Computed values

HSE06+D3 predicts that cinnabar-type HgO (+0.75% (101̄0) biaxial strain) has a V/N of 17 Å^3/atom. As measured, unstrained HgO (Imm2) has a volume of 16.13 Å³/atom (diffraction).
r²SCAN predicts that lanthanum nickel nitride (La₃Ni₂N₆) (I4/mmm) has a V/N of 13 Å^3/atom.
GGA-PBEsol gives IrGa₄Al intermetallic (I4/mcm) (-1.2% (001) biaxial strain) a V/N of 16 Å^3/atom.
HSE06 predicts that magnesium gallium fluoride (MgGaF₅) (C2/c) (-2.4% (100) biaxial strain) has a V/N of 11 Å^3/atom.
GGA-PBEsol predicts that ordered LaIr₂Ge₀.₅Si₁.₅ (P4̄m2) (-1.2% (001) biaxial strain) has a V/N of 17 Å^3/atom.
r²SCAN gives Pt₂Al₃ intermetallic (P3̄m1) (uniaxial [0001] strain of +1.2%) a V/N of 16 Å^3/atom.
HSE06+D3 gives S (Cmcm) (at 6 GPa) a V/N of 19 Å^3/atom. Experimentally, S (Fddd) at ambient pressure has a volume of 25.78 Å³/atom (diffraction).
GGA-PBEsol gives ilmenite-type VCuO₃ (R3̄) (uniaxial [0001] strain of +3%) a V/N of 10 Å^3/atom.
MACE-MPA-0 (machine-learned potential) gives nickel silicide (Ni₄Si) (P4/nmm) a V/N of 12 Å^3/atom.
BEEF-vdW gives SiSe₂ (C222₁) a V/N of 30 Å^3/atom. As measured, SiSe2 (Ibam) has a volume of 28.28 Å³/atom (diffraction).
GGA-PBEsol gives strontium lanthanum nitride (SrLaN) (P4/nmm) a V/N of 29 Å^3/atom.
GGA-PBEsol gives Bi₂Na₂O₂SSe (Cmm2) (chemically ordered, Cmm2) (remark: doubtful: it relaxed to a cell whose proportions differ from the given one's by over 8%) a V/N of 19 Å^3/atom.
GGA-PBEsol gives YMn₂Sn₂ intermetallic (I4/mmm) (remark: not the ground state) a V/N of 20 Å^3/atom.
MACE-MPA-0 (machine-learned potential) predicts that V₅Ni intermetallic (P6₃/mmc) has a V/N of 13 Å^3/atom.
GGA-PBEsol predicts that BiLaKCsSe₄ (P2/m) has a V/N of 33 Å^3/atom.
GGA-PBEsol predicts that MgSiO₃ (P2₁/c) (+2% (100) biaxial strain) has a V/N of 11 Å^3/atom. When unstrained MgSiO3 (Pbca) is measured, the volume is 10.42 Å³/atom (diffraction).
optB86b-vdW gives ordered K₀.₅Na₀.₅AlGe (P4mm) (at 4 GPa) a V/N of 21 Å^3/atom.
HSE06 gives Sc₂Y₃SiTe₅ (C2/m) a V/N of 29 Å^3/atom.
r²SCAN predicts that BaZnIn intermetallic (C2/m) has a V/N of 29 Å^3/atom.
SevenNet-0 (machine-learned potential) predicts that SrPbF6 (R-3) has a V/N of 21 Å^3/atom. As measured, SrPbF6 (P42/mmc) has a volume of 15.20 Å³/atom (diffraction).
GGA-PBEsol gives TiV15 (Pm-3m) a V/N of 13 Å^3/atom.
r²SCAN gives cobalt selenide (CoSe) (I4/m) a V/N of 16 Å^3/atom. Experiment gives CoSe (P63/mmc) a volume of 15.12 Å³/atom (diffraction).
GGA-PBEsol gives strontium platinum phosphide (Sr₄Pt₃P) (Pmm2) a V/N of 26 Å^3/atom.
MACE-MPA-0 (machine-learned potential) gives LaCoPb intermetallic (P4/nmm) a V/N of 25 Å^3/atom.